Simulation summary

Calculations on Mn<sub>3</sub>PtNi<sub>2</sub>Sb<sub>3</sub> in #156 with SevenNet-0 (machine-learned potential) (remark: without LO-TO splitting) yield a highest-frequency Γ mode without LO–TO splitting of 197 cm⁻¹. Calculations on magnesium metasilicate in #155 with rigid-ion Morse (force field) (remark: without LO-TO splitting) yield a highest-frequency Γ mode without LO–TO splitting of 914 cm⁻¹. As measured, MgSiO3 (R-3) has a highest zone-centre phonon of 802 cm⁻¹ (powder, 293 K, Raman spectroscopy). With SevenNet-l3i5 (machine-learned potential), we obtain for Pb<sub>2</sub>HfTiO<sub>6</sub> in #99 (remark: without LO-TO splitting) a highest-frequency Γ mode without LO–TO splitting of 763 cm⁻¹. With PET-OMat-S (machine-learned potential), we obtain for GaAlN<sub>2</sub> in #156 (+1% biaxial strain in the (0001) plane) (remark: without LO-TO splitting) a highest-frequency Γ mode without LO–TO splitting of 677 cm⁻¹.